Computed values

With B3LYP, Reuss's bound, as under hydrostatic pressure, we obtain for hexavanadium tridecaoxide (V6O13) (C2/m, monoclinic) a K0 of 148 GPa.
With rev-vdW-DF2, we obtain for InVO4 (Cmcm) a K0 of 80 GPa. As measured, it has a bulk modulus of 69 GPa (CrVO4-type).
With LDA, we obtain for triiron silicide (Fe3Si) (Fm-3m, cubic) a K0 of 270 GPa.
Calculations on sillenite bismuth silicon oxide with PET-OMAD, Reuss's bound at 300 K, on a structure that the potential relaxed and DFT didn't yield a K0 of 57 GPa. Experimentally, it has a bulk modulus of 63 GPa (powder, synchrotron X-ray diffraction under pressure).
Calculations on antiferroelectric orthorhombic lead hafnate with PBE0 yield a K0 of 129 GPa. Experimentally, it has a bulk modulus of 142 GPa (orthorhombic perovskite).
Calculations on δ-aluminum oxyhydroxide (Pmn2_1, orthorhombic) with rVV10 yield a K0 of 154 GPa. In the lab, it shows a bulk modulus of 162.9 GPa (single crystal, Brillouin scattering).
Calculations on sillenite-type TiBi12O20 with PBEsol yield a K0 of 60 GPa.
Calculations on zinc blende indium antimonide (F-43m, cubic) with HSEsol yield a K0 of 49 GPa. Experiment gives it a bulk modulus of 45.6 GPa (zincblende, ultrasonic).
Calculations on eitelite Na2MgC2O6 with BEEF-vdW yield a K0 of 61 GPa. In the lab, it shows a bulk modulus of 71.1 GPa (single crystal, synchrotron single-crystal XRD in a diamond-anvil cell to 13.7 GPa).
Calculations on forsterite (magnesium orthosilicate) (Pnma, orthorhombic) with r²SCAN yield a K0 of 134 GPa. In experiments on Mg2SiO4 (Pnma), the bulk modulus is 130 GPa (forsterite).
Calculations on YAG (YAG) with PET-OMat, Reuss's bound at 300 K, on a structure that the potential relaxed and DFT didn't yield a K0 of 161 GPa. As measured, Y3Al5O12 (Ia-3d) has a bulk modulus of 180 GPa.
Calculations on garnet-type Al2Co3Si3O12 with r2SCAN+U, Reuss's bound at 300 K yield a K0 of 177 GPa.